DFT results

Crystal & Symmetry & Case & Functional & Remark & Result & measured \\
\hline
Pb$_4$Sb$_2$O & I4/mmm & - & MACE-MPA-0 (machine-learned potential) & - & lowest optical phonon frequency at Γ (imaginary shown as negative) -117.8 cm^-1 & - \\
Ti4In2NO & P-3m1 & - & MACE-MPA-0 (machine-learned potential) & - & volume per atom 15 A^3/atom & - \\
barium dititanate (BaTi$_2$O$_5$) & C2 & - & LDA+U & - & calculated electronic band gap 2.4 eV & band gap 3.4 eV (single crystal, optical absorption edge) \\
Ga2ScInO6 & R3 & -1% biaxial strain in the (0001) plane & GGA-PBEsol & - & out-of-plane strain normal to (0001) 0.886 % & - \\
calcium selenogallate (CaGa$_2$Se$_4$) & I$\bar{4}$ & - & r2SCAN meta-GGA & - & hole conductivity effective mass (directional harmonic mean) 1.154 m0 & - \\
Sc$_2$AgCuCl$_8$ & P$\bar{4}$ & (110) plane strained biaxially by +1.5% & GGA-PBE & - & calculated electronic band gap 2.3 eV & - \\
CaGd2NdSi8 & P-4m2, no. 115 & - & PBE+U & - & formation enthalpy -0.5 eV atom⁻¹ & - \\
ordered Sn$_{0.75}$Si$_{0.25}$C & P$\bar{4}$3m & - & PET-OMat-S (machine-learned potential) & - & volume per atom 15 A^3/atom & - \\
Sn$_2$ZrPbO$_6$ & P4/mmm & - & GGA-PBEsol & - & volume per atom 15 A^3/atom & - \\
ordered In$_{0.25}$Ga$_{0.75}$As$_{0.25}$Sb$_{0.75}$ & R3m & - & PET-OMAD-S (machine-learned potential) & - & C$_{44}$ 23.03 GPa; Voigt-Reuss-Hill Poisson ratio ν$_{VRH}$ 0.277; calculated Vickers hardness (empirical relation) 3.882 GPa; aggregate compressional wave velocity V$_P$ 3.867 km/s; transverse acoustic velocity v$_T$ in polycrystalline form 2.147 km/s; elastic Debye temperature θ$_D$ 233.2 K & - \\
BAlAsBi & R3m & - & PBE+D3(BJ) & - & hole conductivity effective mass (directional harmonic mean) 0.079 m0 & - \\
ordered Cd$_{0.5}$Zn$_{0.5}$S$_{0.5}$Se$_{0.5}$ & R3m & (0001) plane strained biaxially by +0.5% & GGA-PBEsol & without LO-TO splitting & maximum zone-center phonon frequency (no LO-TO splitting) 274 cm^-1 & - \\
TiNbO4 & I-4m2 & +1.12% shear strain between [100] and [001] & GGA-PBE & - & magnetization M 0.1 Bohr magnetons per atom & - \\
ordered Cd$_{0.25}$Zn$_{0.75}$S$_{0.625}$Se$_{0.375}$ & P3m1 & - & PET-OMat-S (machine-learned potential) & - & volume per atom 23 A^3/atom & - \\
Mo$_2$NbCN$_2$ & P3m1 & - & r2SCAN meta-GGA & doubtful: it includes the strain energy of another functional's geometry & formation enthalpy -0.6 eV atom⁻¹ & - \\
ordered Hg$_{0.5}$Zn$_{0.5}$Te & R3m & - & DFT-LDA & doubtful & C$_{44}$ 16.78 GPa; Voigt-Reuss-Hill Poisson ratio ν$_{VRH}$ 0.337; aggregate compressional wave velocity V$_P$ 3.209 km/s; transverse acoustic velocity v$_T$ in polycrystalline form 1.591 km/s; elastic Debye temperature θ$_D$ 170.6 K & - \\